crystal  symmetry  case  functional  remark  result  experiment
SnSe2  R-3m  -  HSE03  -  theoretical electronic band gap 0.97 eV  SnSe2 (CdI2 type (C6), P-3m1): band gap = 1.0 eV (indirect)
Co  Pm-3n  -  r²SCAN-L  -  cell volume per atom 10.9 Å3/atom  Co (Fm-3m): volume = 11.13 Å³/atom (291 K, diffraction)
Ni3Ti-type Pt₃Ti  -  +2% biaxial strain parallel to (0001), zero out-of-plane strain  PBEsol  doubtful: the average over energy may be far from the value at the Fermi level itself, and can even change the other way  N(E) within ~0.4 eV of EF 0.591 states/eV per atom  -
monoclinic NiTiSrAs₂  C2, monoclinic  -  PBEsol  -  cell volume per atom 19.6 Å3/atom  -
orthorhombic MoTa₂O₈  Cmm2, orthorhombic  [010], [001] shear strain component = +4.5%  r²SCAN  doubtful: the cells may differ in a second way, such as a distortion that only some of them made, so their differences needn't come from the stated change  hole conductivity effective mass (directional harmonic mean) 2.414 mₑ; energy difference ΔE with respect to the unstrained lattice 4.223 meV atom⁻¹  -
trigonal Ag₃YSb₂  P3̄m1, trigonal  at the lattice parameters of LaAg₃Sb₂  mTASK  -  theoretical minimum vertical band gap 0.850 eV  -
HfTi4N5  I4/mmm  +2.25% uniaxial strain along [110]  r²SCAN  -  avg. transverse strain εT -0.408 %  -
triclinic C₁₂H₁₂N₂Te₂  P1̄, triclinic  at a pressure of 1.5 GPa  HSE06+D3  -  cell parameter a 6.555 angstrom; b-axis length 7.336 angstrom; cell length c 7.470 angstrom; volumetric mass density 2.491 g/cm^3; average distance from each atom to its closest neighbor 1.215 angstrom; smallest first-neighbour distance of tellurium 2.108 angstrom  -